LDA run on Al₄TaTi in P2/m, (1 0 0) facet, 18.1 Å film finished: work function = 4.3 eV
GGA-PBE run on Mo₂PdPt₃ in Pmm2, (1 1 0) facet, 4.5 Å film finished: work function = 5.0 eV
PW91 run on CrSb₂Ti in P-3m1, (10-10) facet, 10.5 Å film finished: work function = 4.6 eV
vdW-DF-C09 run on Co₃Mn in Pm-3m, (1 1 1) facet, 3.9 Å film (remark: doubtful) finished: work function = 5.1 eV
GGA-PBE run on BiNb in I4₁md, (1 1 0) facet, 6.8 Å film finished: work function = 3.8 eV
vdW-DF-cx run on GeSiTi in Fdd2, (0 1 0) facet, 6.5 Å film finished: work function = 4.1 eV
GGA-PBE run on BiGeInTe₄, lead dopant on a bismuth site (PbBi) in a sheet, under +1% of biaxial strain in its plane, 1 in 4 (remark: doubtful) finished: work function = 5.1 eV
optB88-vdW run on CTa, (110) film, about 8 Å thick, with Ti for the outermost Ta finished: work function = 3.9 eV
revPBE run on Ta2BP in R-3m, (11-20) surface, 5.0 Å film finished: work function = 4.2 eV
HSE run on beta-MoSi₂, (0001) facet, 8.8 Å film finished: work function = 4.2 eV; vs measured: MoSi2 (I4/mmm): work function = 4.73 eV
GGA-PBEsol run on Fe₃Mn₂, (001) film, about 13 Å thick ({310} on the underlying cubic axes), with Co for the outermost Mn finished: work function = 4.4 eV
GGA-PBEsol run on AsNbPTa in Imm2, (0 1 0) facet, 5.1 Å film finished: work function = 4.5 eV
LDA run on Hf4S3Te5, sheet (remark: doubtful) finished: work function = 5.1 eV
LDA run on CdMg₂O₃ in P-3m1, (10-10) facet, 10.6 Å film finished: work function = 4.1 eV
GGA-PBE run on PV, (10-10) film, about 8 Å thick, with As for the outermost P (remark: doubtful) finished: work function = 4.6 eV
GGA-PBE run on AlNi, (110) film, about 10 Å thick finished: work function = 4.8 eV
HSEsol run on TiPtSi in Pnma, (010) surface, 7.6 Å film finished: work function = 4.7 eV
GGA-PBE run on VO2, (100) film, about 9 Å thick, with Se for the outermost O finished: work function = 5.2 eV
r2SCAN+rVV10 run on body-centered cubic Mo, (1 1 0) facet, 8.9 Å film finished: work function = 4.8 eV; vs measured: work function = 4.95 eV ((110) face)
GGA-PBE run on HfZr2Se5Te in Cm, sheet, 2 layers finished: work function = 5.1 eV
BLYP run on rock-salt SSc, (1 1 0) facet, 7.3 Å film finished: work function = 2.6 eV
GGA-PBEsol run on WMoGe2, (10-10) film, about 8 Å thick, with P for the outermost Ge finished: work function = 4.7 eV
GGA-PBE run on CHfNTi in R3m, (11-20) facet, 7.8 Å film finished: work function = 3.0 eV
LDA run on AsB in P6₃/mmc, sheet, 3 layers (remark: doubtful) finished: work function = 5.2 eV
LDA run on L12 Cu₃Pt, (1 1 1) facet, 6.5 Å film finished: work function = 5.5 eV
LDA run on MoP in P-6m2, (11-20) surface, 8.0 Å film finished: work function = 4.8 eV
GGA-PBE run on HfN₃NbZr in I4mm, (1 1 0) facet, 6.7 Å film finished: work function = 2.5 eV
GGA-PBE run on B₂FeNi in Pmn2₁, (0 1 0) facet, 15.6 Å film (remark: doubtful) finished: work function = 4.5 eV
GGA-PBEsol run on PtSeTe in P3m1, (11-20) facet, 9.8 Å film finished: work function = 4.8 eV
LDA run on NbSe2 in P63/mmc, sheet, 2 layers finished: work function = 5.8 eV; vs measured: NbSe2 (P63/mmc): work function = 5.9 eV
GGA-PBEsol run on Pt₂SSe₂Te in Cm, (0 1 0) facet, 7.6 Å film finished: work function = 5.1 eV
LDA run on RuIrO4 in P-421m, (100) surface, 6.7 Å film finished: work function = 5.8 eV